Computed values

NdSBr (P2$_{1}$/c) / DFT (r2SCAN) / volume per atom 28.6 Å³/atom [measured: volume 27.81 Å³/atom (diffraction)]
Fe(OH)F2 (I4122) / r2SCAN+U / maximum local moment m$_{max}$ 4.07 μ_B / magnetisation μ$_{0M}$ 0.00 T / energy change from FM to the most stable non-FM ordering -106 meV per magnetic atom